DFT results

With r2SCAN meta-GGA, we obtain for SnMgSiGeN4 (space group Cm) (+2% biaxial strain in the (001) plane) a calculated bandgap energy of 1.46 eV.
Calculations on ordered Cd0.25Hg0.375Zn0.375S (space group P3m1, #156) with DFT (PBE) yield a lattice constant a of 4.068 Å, a unit-cell edge length c of 26.94 Å, a crystallographic density Dx of 5.503 g/cc and a mean NN distance of 2.458 Å.
Calculations on Ta3AlC2 MAX phase (+0.75% biaxial strain in the (10-10) plane) with DFT (PBEsol) yield an atomic volume of 13.2 Å^3/atom. When unstrained Ta3AlC2 (P63/mmc) is measured, the volume is 13.18 Å³/atom (293 K, diffraction).
With DFT (PBEsol), we obtain for AgIn3 (space group P4/mmm) (remark: doubtful) a N(E) within ~0.2 eV of EF of 0.375 states/eV per atom.
With HSE06@PBE, we obtain for thortveitite-type Cd2As2O7 a calculated bandgap energy of 3.21 eV.
With DFT (PBE), we obtain for ordered TiGa0.5Al0.5 (space group Cmmm, #65) a N(E) within ~0.2 eV of EF of 0.854 states/eV per atom and a Fermi-surface average of vF of 3.209 10⁵ m/s.
Calculations on TiSnS3Se (space group P3m1, #156) with optB88-vdW yield a N(E) within ~0.4 eV of EF of 0.464 states/eV per atom.
With r2SCAN meta-GGA, we obtain for cuprostibite (Cu2Sb) a crystallographic density Dx of 8.519 g/cc, a mean NN distance of 2.594 Å, a lattice constant a of 4.001 Å, a unit-cell edge length c of 6.061 Å and an average Cu-site bond length (first coordination sphere) of 2.697 Å. Experimentally, it has a density of 8.339 g/cm³ and a = 4, c = 6.092 Å (tetragonal).
With PET-OMAD-S (machine-learned potential), we obtain for CuGaSSe (space group Ama2, #40) an atomic volume of 19.9 Å^3/atom.
With DFT (PBE), we obtain for cubic PbTiO3 (started as Pm-3m) a crystallographic density Dx of 8.082 g/cc, a mean NN distance of 2.146 Å, a lattice constant a of 3.964 Å and a shortest distance between lead and a neighbouring atom of 2.803 Å. Experimentally, PbTiO3 (Pm-3m) has a = 3.961 Å (cubic perovskite). Experimentally, PbTiO3 (perovskite, P4mm) has a density of 8.014 g/cm³ (from unit-cell volume).
Calculations on ordered PbGe0.5Si2.5 (space group Cm, #8) with DFT-LDA (remark: doubtful) yield a N(E) within ~0.2 eV of EF of 0.124 states/eV per atom.
With DFT (PBE), we obtain for AgW (space group Pm-3m, #221) an atomic volume of 16.6 Å^3/atom.
With r2SCAN meta-GGA, we obtain for LaYV2O6 (space group P-3m1, #164) a magnetization M of 0.40 μB/atom.
With HSE06+D3(BJ), we obtain for AgCu7O4 (space group R-3m) a calculated bandgap energy of 1.94 eV.
With r2SCAN meta-GGA, we obtain for Mn3SnP4O16 (space group Pm, #6) a maximum site-projected spin moment of 4.480 μB.
Calculations on rock-salt TaC (space group Fm-3m) with DFT (PBE) yield a crystallographic density Dx of 14.31 g/cc, a mean NN distance of 2.237 Å, a lattice constant a of 4.474 Å and an avg. NN distance at the Ta site (6 neighbors) of 2.237 Å. When TaC (Fm-3m) is measured, the density is 14.5 g/cm³ (cubic, 293 K) and a = 4.455 Å (rock-salt (B1), most probable value of several determinations).